NbWAl6 (P4/mmm), at 8 GPa by DFT-PBEsol → calculated band gap 0.00 eV
AlSb (Cmcm) by DFT-PBEsol → volume 23.0 Å³ per atom; vs experiment: AlSb (F-43m): volume = 28.86 Å³/atom (diffraction)
hexagonal Mg₂PCl (P6̄m2) by DFT (LDA) (remark: doubtful) → hole mass (harmonic mean over directions) 0.554 m_e
monoclinic tantalum niobium vanadium oxide (Ta₂NbVO₁₀) (Pm), at 4.5 GPa by DFT-PBE → calculated smallest direct gap 1.569 eV
orthorhombic hafnium vanadium selenide (HfVSe₄) (Cmmm) by DFT-HSE06 → largest spin moment on one atom 1.801 μB
chalcopyrite zinc germanium arsenide by DFT-PBEsol → volume 22.4 Å³ per atom; vs experiment: volume = 22.40 Å³/atom (diffraction)
rhombohedral ordered In₁.₅Ga₀.₅O₃ (R3), +2.4% biaxial strain in the (11-20) plane by PBEsol+D3(BJ) → calculated band gap 1.08 eV
layered cesium antimony iodide, +2.4% biaxial strain in the (0001) plane, other dimensions held by DFT-PBE → calculated band gap 1.62 eV; vs experiment: unstrained Cs3Sb2I9 (layered perovskite, P-3m1): band gap = 2.05 eV